Simulation summary

Q: What does PBEsol give for K2HgGeSe4 [I-42m, tetragonal]?
A: The wavenumber of the lowest-lying optical phonon at the Brillouin zone centre (negative if imaginary) is 36.82 cm⁻¹.

Q: What does MS2 give for Ba2Ag5BiS6 [C2/m, monoclinic] (remark: doubtful: it includes the strain energy of another functional's geometry)?
A: The E_f is -0.75 eV per atom.

Q: What does r²SCAN+rVV10 give for the (11-20) surface of In3AlAs4 [P3m1] (4.2 Å film)?
A: The theoretical minimum direct band gap is 2.153 eV.

Task: estimate the vdW-DF3-opt1 result for a neutral Pt vacancy in TiCoPtAl [I-4m2] (32-atom cell, from the pure elements) (remark: doubtful: it includes the strain energy of another functional's geometry).
Answer: defect formation enthalpy ΔHf 2.74 eV

Q: What does r2SCAN give for the Sc5Bi4Se (001) surface [I4/mmm, tetragonal] (film 14.6 angstroms in thickness)?
A: The average distance from each atom to its closest neighbor is 2.864 Å, the extent of the slab's atomic coordinates along the surface normal is 11.99 Å and the shortest interatomic distance d_min is 2.781 Å.

Q: What does MS0 give for vanadium incorporated on the Ta sublattice in cubic double perovskite strontium aluminum tantalate (1 in every 4 substituted)?
A: The theoretical occupied-unoccupied gap is 2.151 eV.

Q: What does HSE06 give for InGa3P2As2 [P-4m2, tetragonal]?
A: The theoretical largest energy gap near the Fermi level is 1.483 eV and the theoretical occupied-unoccupied gap is 1.483 eV.

Task: estimate the HSE06 result for Ba6Ga5N [R-3c].
Answer: E_f -0.49 eV per atom

Q: What does MACE-MPA-0 (machine-learned potential) give for the ScTi2N2 (010) surface [Immm, orthorhombic] (film 8.2 angstroms in thickness)?
A: The γ_surf is 1.79 J/m².

Q: What does HSE06 give for the Sc_Nb defect in NbVGe2Sb2 [P4mm, tetragonal] (1 in every 4 substituted)?
A: The N(E) within ~0.4 eV of EF is 0.266 states/eV per atom.

Q: What does r²SCAN+rVV10 give for a neutral Ni-on-Pt antisite in La3Pt2NiIn3 [P31m] (27-atom cell)?
A: The N(E) within ~0.4 eV of EF is 0.650 states/eV per atom.

Task: estimate the revPBE0 result for SiBiTe3 [P-31m, trigonal].
Answer: theoretical electronic band gap 1.88 eV
Measurements on SiBiTe3 (R-3) find a band gap of 0.25 eV (infrared absorption edge).

Q: What does HSE06 give for a neutral Au-on-Y antisite in Y2PdAu3Ga4 [P-4m2] (30-atom cell)?
A: The N(E) within ~0.4 eV of EF is 0.345 states/eV per atom.

Task: estimate the SevenNet-l3i5 (machine-learned potential) result for a neutral Sn vacancy (next to 3 Ge and 1 Sn) in Sn3Ge3Si10 [Cm] (32-atom cell, from the pure elements).
Answer: defect formation enthalpy ΔHf 1.15 eV

Task: estimate the r²SCAN+D3(BJ)-ATM result for the Al_B defect in T2-phase Ta5B2Ge (12.5% Al doping).
Answer: N(E) within ~0.4 eV of EF 0.330 states/eV per atom

Task: estimate the PBEsol result for the SrLaAuSTe2 (010) surface [Cmcm, orthorhombic] (film 14.4 angstroms in thickness).
Answer: γ_surf 0.62 J/m²

Task: estimate the PBEsol result for the neutral v_Hf defect in HfTiSnS6 [P3m1, trigonal] (36-atom supercell, elemental reference states) (remark: doubtful: it includes the strain energy of another functional's geometry).
Answer: defect formation enthalpy ΔHf 9.17 eV

Task: estimate the r2SCAN result for the Pt3Ni4 (11-20) surface [R3m, rhombohedral] (film 6.6 angstroms in thickness).
Answer: average distance from each atom to its closest neighbor 2.469 Å, extent of the slab's atomic coordinates along the surface normal 5.382 Å and shortest interatomic distance d_min 2.295 Å

Task: estimate the WC result for the Ti_V defect (site 2 of 2) in Sc3VO6 [R-3, rhombohedral] (1 in every 4 substituted) (remark: doubtful: it includes the strain energy of another functional's geometry).
Answer: ΔE_sub -1.91 eV

Q: What does PBEsol+DMFT give for Y2FeGa6 [Fm-3m, cubic]?
A: The largest lasting magnetic moment of any d shell in the paramagnetic regime is 1.012 μB and the highest instantaneous on-site magnetic moment of the d electrons is 1.883 μB.

Q: What does HSE06 give for ScPtAg [P4/nmm] (remark: doubtful: it includes the strain energy of another functional's geometry)?
A: The E_f is -0.82 eV per atom.

Q: What does SCAN+rVV10 give for TaFe [Pm-3m]?
A: The N(E) within ~0.2 eV of EF is 0.622 states/eV per atom, the mean magnitude of the group velocity on the Fermi surface is 5.313 10⁵ m/s, the spin polarization near EF is 58.13 % and the highest spin magnetic moment among all atomic sites is 1.426 μB.

Q: What does PBEsol give for the RbCdIrCl6 (11-20) surface [P312, trigonal] (film 6.5 angstroms in thickness)?
A: The γ_surf is 0.35 J/m².

Task: estimate the PBEsol result for the (110) surface of Sr3Au2Ga4 [C2/m] (8.3 Å film).
Answer: N(E) within ~0.2 eV of EF 0.668 states/eV per atom